r²SCAN predicts that Sc₃B₄O (space group Imm2, #44) has a phonon-limited resistivity at 300 K along the best direction in r2SCAN, with any correction for spin-orbit coupling of 12.64 μΩ cm.

r²SCAN gives HfTa₄Ru (space group P4mm, #99) a net moment of 0.00 μB/atom.

r²SCAN+rVV10 predicts that a (101̄)-oriented GeAs₂Te₄ surface (space group C2/m, #12) has a surface energy of 0.27 J/m2.

r²SCAN gives ZrHgCd₂ (space group P4/mmm, #123) a density of 10.17 g/cm³, an energy above competing phases of -6 meV/atom, a cohesive energy of 2.23 eV/atom and a states at Fermi level of 0.74 per eV per atom.

r²SCAN predicts that In₆MoO₁₂ (space group R3, #146) has a lattice thermal conductivity in its best direction at 300 K by the Boltzmann equation in r2SCAN of 3.44 W/(m K).

r²SCAN gives ScGa₃S₆ (space group P3̄1c, #163) a volume of 29.0 Å³/atom.

r²SCAN predicts that La₃Mg (space group P4/mmm, #123) has a largest atomic moment of 0.25 μB, a magnetisation of 0.00 T and a size of the spin polarisation at Fermi level of 0.00 %.

Boltzmann equation in r²SCAN+U predicts that LiFe2CrRh2O8 (space group P43212) (temperature: 300, grain: 50) has a mean width of the phonons, as a share of their frequency, at 300 K by the Boltzmann equation in r2SCAN+U of 0.94 % and a share of the lattice thermal conductivity that is tunnelling between modes at 300 K by the Boltzmann equation in r2SCAN+U of 1.84 %.

r²SCAN+rVV10 with the gap of HSE06, with independent particles predicts that Li₂BeSnTe₄ (space group I4̄2m, #121) has a film's extinction coefficient k at 248 nm of 1.36 and a film's refractive index n at 248 nm of 2.88.

r²SCAN+rVV10 predicts that PbPdO₂ (space group Pccm, #49) has a volume of 15.1 Å³/atom. As measured, PbPdO2 (Imma) has a volume of 15.05 Å³/atom (diffraction).

strained cells' stresses (r²SCAN+rVV10) gives AgAuAs₂Te₂ (space group P1̄, #2) a longitudinal modulus, as AMSET was given it of 59 GPa.

HSE06 predicts that half-Heusler ZrNiSn (space group F4̄3m, #216) has a calculated band gap of 0.59 eV. In experiments on it, the band gap is 0.46 eV (activation of high-temperature resistivity).

r²SCAN gives TcSi₂ (space group P6₂22, #180) a volume of 12.9 Å³/atom.

HSE06 predicts that beta-ZnMoO₄ has a calculated band gap of 3.56 eV. Experiment gives it a band gap of 3.17 eV (powder, diffuse reflectance).

r²SCAN gives K₂Pt₂Ge (space group Immm, #71) a net moment of 0.00 μB/atom.

r²SCAN+rVV10 predicts that YAlSi₂ (space group Cmcm, #63) has an energy of formation of -0.42 eV/atom.